Simulation summary

formula, space group, system, method, remark, result, measured
rhombohedral Co3CuW2, #166, -, DFT (r2SCAN), -, formation energy 0.13 eV atom⁻¹, -
TiVO4, I41md, +1% uniaxial strain along [100], DFT-PBEsol, -, computed energy gap 0.00 eV, -
Zr6RuSi2, P-62m, on the lattice of Zr6RuGa2, hybrid DFT (HSE06), -, electronic DOS in a window of about ±0.2 eV centered on the Fermi energy 0.782 states/eV per atom, -
Au8InSn2, C2/m, -, DFT-PBEsol, -, atomic volume 18.6 Å3/atom, -
tetragonal CeCuGe2Mn, #119, -, r2SCAN+SOC, -, electronic DOS in a window of about ±0.2 eV centered on the Fermi energy 0.533 states/eV per atom; maximum local spin moment 3.596 μB; maximum absolute site-resolved orbital moment m_orb 0.187 μB, -
triclinic C4H5N3O2, #1, under 1.5 GPa, r2SCAN+D3(BJ), -, atomic volume 8.6 Å3/atom, "C4H5N3O2 (P1) at ambient pressure: volume 9.69 Å³/atom (105 K, diffraction)"
orthorhombic Pb2S2SeZn, #36, lattice fixed to that of Cd2ZnS2Se, GLLB-SC, -, computed energy gap 1.65 eV, -
hexagonal PSc, #187, "under uniaxial strain of +3% in the [11-20] direction, other dimensions fixed", DFT-PBEsol, -, electronic DOS in a window of about ±0.2 eV centered on the Fermi energy 0.203 states/eV per atom; mean Fermi velocity ⟨vF⟩ 3.985 10⁵ m/s; E_strain 7.769 meV atom⁻¹; uniaxial tensile stress (negative in compression) 4.380 GPa, -
cubic SnTi3, #221, -, OFR2, -, atomic volume 17.6 Å3/atom, -
cubic NbNi2Sn, #225, -, N12, -, C44 78.88 GPa; Poisson's ratio (Hill) 0.381; aggregate compressional wave velocity VP 5.104 km/s; vt (polycrystal) 2.240 km/s; θD^el 309.9 K, "Debye temperature 208 K (calorimetric, low-temperature specific heat)"
In3Se4, R-3m, -1.2% uniaxial strain along [1-100], HSE06+D3(BJ), -, electronic DOS in a window of about ±0.2 eV centered on the Fermi energy 0.147 states/eV per atom; E_strain 0.782 meV atom⁻¹; uniaxial tensile stress (negative in compression) -0.966 GPa, -
cubic AuCo7, #225, -, DFT (LDA), -, net spin moment 1.38 Bohr magnetons per atom, -
θ-Al2Cu, I4/mcm, -0.75% uniaxial strain along [100], hybrid DFT (HSE06), "doubtful: the k-mesh, or the interpolation on it, may be too coarse", electronic DOS in a window of about ±0.2 eV centered on the Fermi energy 0.282 states/eV per atom, -
Sr2RhPt3Si4, P-4m2, -, DFT-PBEsol, -, formation energy -0.96 eV atom⁻¹, -
trigonal Al3CoNi, #156, lattice fixed to that of Al3NiPt, DFT-PBEsol, -, C33 204.5 GPa; C44 70.93 GPa; Poisson's ratio (Hill) 0.204; aggregate compressional wave velocity VP 6.472 km/s; vt (polycrystal) 3.947 km/s; θD^el 529.4 K, -
tetragonal CCaRh, #131, -, DFT (LDA), -, electronic DOS in a window of about ±0.2 eV centered on the Fermi energy 0.526 states/eV per atom, -
trigonal BiCsHIn, #156, (0001) in-plane biaxial strain of -1%, BLYP, -, E_strain 1.032 meV atom⁻¹; direction-averaged in-plane stress σip (positive for tension) -0.432 GPa, -
triclinic C8H7IO2Ru, #2, -, DFT (LDA), -, average electron effective mass 1.99 m_0, -
Na2O, P63/mmc, -, PBEsol+D3(BJ), doubtful: it includes the strain energy of another functional's geometry, total-energy difference E − E_R-3m 123.2 meV atom⁻¹, -
orthorhombic Co3Mo3Pt2, #25, -, MACE-MPA-0 (machine-learned potential), -, K0 252 GPa, -
tetragonal Al5LaPd, #123, -, DFT (r2SCAN), -, electronic DOS in a window of about ±0.2 eV centered on the Fermi energy 0.372 states/eV per atom; arithmetic mean of the Voigt and Reuss shear moduli 58.45 GPa; VRH Young's modulus 142.5 GPa; C11 181.0 GPa; C12 28.54 GPa; C13 38.75 GPa, -
rhombohedral Li2O6SSi, #146, -, DFT (r2SCAN), -, C13 12.81 GPa; C33 154.3 GPa; C44 28.33 GPa; Poisson's ratio (Hill) 0.251, -
rhombohedral CoNi2RuSi8, #166, -, MACE-MPA-0 (machine-learned potential), -, K0 168 GPa, -
monoclinic Al2O7Ti2, #15, -, DFT-PBEsol, -, atomic volume 11.8 Å3/atom, -